Calculated properties

CuCNS in P63mc, Re substituting for Cu, 1 in 8 by DFT-HSE06 -> lattice constant a 3.823 Å, lattice constant c 11.11 Å, mean distance from the doped site to its nearest neighbour 1.996 Å, change in volume per atom -2.074 %
ZnLiKTe$_2$ in I-4m2, No. 119 by DFT-r2SCAN -> lattice constant a 4.385 Å, lattice constant c 14.93 Å
ordered In$_{1.5}$Ga$_{1.5}$Se$_4$ in R-3m, No. 166, S substituting for Se (S$_{Se}$) (next to 2 Ga and 2 In), substitution level 1/16 by DFT-r2SCAN -> lattice constant a 7.965 Å, lattice constant c 18.89 Å, mean distance from the doped site to its 4 nearest neighbours 2.588 Å, change in volume per atom -0.933 %
AuAgCs$_2$Te$_2$ in P-6m2, No. 187, Ba substituting for Cs (Ba$_{Cs}$), substitution level 1/8 by DFT-r2SCAN -> lattice constant a 4.856 Å, lattice constant c 10.79 Å, mean distance from the doped site to its 12 nearest neighbours 3.798 Å, change in volume per atom -1.649 %
Sr3MnN3 in P63/m by DFT-r2SCAN -> lattice constant a 7.631 Å, lattice constant c 5.279 Å; vs lab value: a = 7.642 Å
PdCa$_4$O$_6$ in R-3c, No. 167 by DFT-r2SCAN -> lattice constant a 9.279 Å, lattice constant c 11.18 Å
Zn$_4$Cu$_3$PdLa$_2$ in P-4m2, No. 115, Au substituting for Cu (Au$_{Cu}$) (5-fold site), substitution level 1/12 by DFT-r2SCAN -> lattice constant a 4.324 Å, lattice constant c 9.935 Å, mean distance from the doped site to its 5 nearest neighbours 2.620 Å, change in volume per atom 0.759 %
IrHf$_3$ in Pm-3n, No. 223 by DFT-r2SCAN -> lattice constant a 5.339 Å, density 15.88 g/cm³, mean distance to the nearest neighbour 2.748 Å, mean distance from Ir to its 12 nearest neighbours 2.985 Å